First-principles data

Within HSE, Pb2SiC (R3m) is found to have a computed VBM–CBM gap of 0.00 eV.
Within HSE, Ag4SnSiS6 (Cm, no. 8) is found to have a d_min(S–first shell) of 2.087 Å.
Within r²SCAN, CrFe2Al (F-43m, no. 216) is found to have an elastic stiffness constant C12 of 91.91 GPa, an elastic stiffness constant C44 of 118.9 GPa, a largest atomic spin magnetic moment of 2.764 Bohr magnetons, a Poisson's ratio (Hill) of 0.235, a longitudinal sound velocity v_l (polycrystalline) of 5.896 km/s and a transverse acoustic velocity v_T in polycrystalline form of 3.469 km/s.
Within MACE-MPA-0 (machine-learned potential), Rb2K2CdBi2 (R-3m, no. 166) is found to have an atomic volume of 50.2 Å3/atom.
Pd2TeSe3 (Pc) (-1.5% biaxial strain in the (010) plane) was studied in rev-vdW-DF2, where its longest center-to-vertex distance in the Te coordination polyhedron equals 2.728 Å and its lattice strain Δd/d_0 of the (010) planes equals 2.028 %.
Within AM05+U, Cu2GeSn3O6 (Cm, no. 8) is found to have a hole conductivity effective mass (directional harmonic mean) of 0.821 mₑ.
Within HSE, CsNa2Bi (Fm-3m) is found to have an atomic volume of 34.2 Å3/atom.
Within MACE-MPA-0 (machine-learned potential), Ta3Co4Ge2Si2 (Immm, no. 71) is found to have a polycrystalline shear modulus in the Voigt-Reuss-Hill approximation of 108.1 GPa, a Young's modulus (Voigt–Reuss–Hill average) of 280.6 GPa, a Poisson's ratio (Hill) of 0.298, a longitudinal sound velocity v_l (polycrystalline) of 5.840 km/s, a transverse acoustic velocity v_T in polycrystalline form of 3.133 km/s and a Debye temperature from elastic constants of 438.1 K.
Experimentally, C10H8Br2Cl2N2Pt (P-1) has a volume of 13.07 Å³/atom (150 K, diffraction). C10H8Br2Cl2N2Pt (P-1, no. 2) was studied in r2SCAN+D3(BJ), where its atomic volume equals 12.8 Å3/atom.
Within r²SCAN, Pb3V2O7 (I4/mmm, no. 139) is found to have an atomic volume of 12.9 Å3/atom.
IrCu6 (R-3m) (-0.5% uniaxial strain along [0001]) was studied in r²SCAN, where its computed VBM–CBM gap equals 0.00 eV.
Experiment gives unstrained SiC (R3m) a volume of 10.36 Å³/atom (diffraction). Within MACE-MPA-0 (machine-learned potential), 87R-SiC (R3m) (+0.75% uniaxial strain along [1-100]) is found to have an atomic volume of 10.6 Å3/atom.
Within PET-OMat-S+D3(BJ) (machine-learned potential), Hg5ZnSTe5 (P3m1, no. 156) is found to have a bulk modulus of 42 GPa.
LaScRh2Te2 (P-4m2, no. 115) was studied in HSE, where its computed minimum vertical band gap equals 1.087 eV.
Within GGA-PBEsol, V3Fe2Pt (P3m1, no. 156) (lattice parameters set to Mn3Fe2Pt values) is found to have a mean density of states in a window of roughly ±0.2 eV centred on E_F of 1.339 states/eV per atom.
Experiment gives Na4TeO5 (P-1) a volume of 11.88 Å³/atom (diffraction). Within PET-OMAD-S (machine-learned potential), Na4TeO5 (I4, no. 79) is found to have an atomic volume of 13.2 Å3/atom.
InMnGe (P4/nmm, no. 129) was studied in GGA-PBEsol, where its elastic stiffness constant C13 equals 50.15 GPa, its elastic stiffness constant C33 equals 203.7 GPa, its elastic stiffness constant C44 equals 52.46 GPa, its largest atomic spin magnetic moment equals 2.247 Bohr magnetons, its Poisson's ratio (Hill) equals 0.269 and its longitudinal sound velocity v_l (polycrystalline) equals 4.470 km/s.
Within r2SCAN+SOC, La12Zn3Al (P4/mmm, no. 123) is found to have a mean density of states in a window of roughly ±0.4 eV centred on E_F of 1.197 states/eV per atom.
La2Pd4Sn3Si (P-4m2, no. 115) was studied in r2SCAN+SOC, where its computed VBM–CBM gap equals 0.00 eV.
Within PBEsol+DMFT, Hf2Ti2Al3 (P6/mmm, no. 191) is found to have a highest long-lived on-site d-electron moment in the paramagnetic (PM) phase of 0.192 Bohr magnetons, a largest unscreened (instantaneous) d-shell local moment of 1.635 Bohr magnetons and a quasi-particle mass in units of the bare band mass of 1.147.
Zn5HgO6 (C2/m) was studied in MACE-MPA-0 (machine-learned potential), where its ΔH_f equals -1.18 eV per atom.
CdI2-type NiO2 (-3% uniaxial strain parallel to [0001]) was studied in rVV10 (remark: doubtful: it relaxed to a cell whose proportions differ from the given one's by over 8%), where its hole conductivity effective mass (directional harmonic mean) equals 3.067 mₑ, its energy difference ΔE with respect to the unstrained lattice equals 1.505 meV per atom and its tension-positive uniaxial stress equals -1.719 GPa.
Within PBEsol+DMFT, CrPt2Cd (P4/mmm, no. 123) (+2.4% uniaxial strain parallel to [110]) is found to have a highest long-lived on-site d-electron moment in the paramagnetic (PM) phase of 3.549 Bohr magnetons and a largest unscreened (instantaneous) d-shell local moment of 3.780 Bohr magnetons.
V2CoIrSi2 (P-4m2, no. 115) was studied in B1WC, where its computed minimum vertical band gap equals 1.329 eV.
D022 TiAl3 (I4/mmm, no. 139) was studied in EAM (force field) (remark: doubtful: it relaxed to a cell whose proportions differ from the given one's by over 8%), where its atomic volume equals 17.1 Å3/atom.
Within HSE06+BSE, C10H12As2O4 (P-1) is found to have an E_b^exc of the direct-exciton ground state of 2.482 eV and an excitation energy of the lowest-lying bright excitonic state of 3.956 eV.
Within evGW0@r2SCAN, ordered Sn1.5Si1.5N4 (C2, no. 5) (+0.5% uniaxial strain parallel to [001]) is found to have a computed VBM–CBM gap of 2.95 eV.
Within PET-MAD-S 1.6 (machine-learned potential), InGaAlP3 (I4mm, no. 107) is found to have a ΔH_f of -0.20 eV per atom.
Cu2ZnGeS2Se2 (Fmm2) was studied in SOGGA11, where its atomic volume equals 20.4 Å3/atom.
Within WC, HgPbF6 (P-3) is found to have a mean density of states in a window of roughly ±0.4 eV centred on E_F of 0.163 states/eV per atom.
Hf2PtSe3Te3 (Cm) (+1.6% uniaxial strain along [100]) was studied in rev-vdW-DF2, where its atomic volume equals 26.5 Å3/atom.
As measured, Y3Fe5O12 (Ia-3d) has a volume of 11.79 Å³/atom (diffraction). Within r²SCAN, Y3Fe5O12 garnet is found to have an atomic volume of 11.9 Å3/atom.